Calculated properties

Calculations on Cr2O3 in R-3c with GW (G0W0 from r2SCAN) yield a calculated minimum direct band gap of 3.51 eV, a calculated SOC-corrected band gap of 3.45 eV, a renormalisation factor Z at the valence-band maximum of 0.70 and a Z factor at the conduction band edge of 0.70. Experiment gives it a band gap of 3.3 eV (mostly optical). Experiment gives Cr2O3 (corundum, R-3c) a smallest direct gap of 3.2 eV (film, 300 K, UV-Vis-IR absorption). With HSE06, we obtain for NASICON NaO12P3Ti2 a calculated minimum direct band gap of 4.32 eV and a calculated SOC-corrected band gap of 4.27 eV.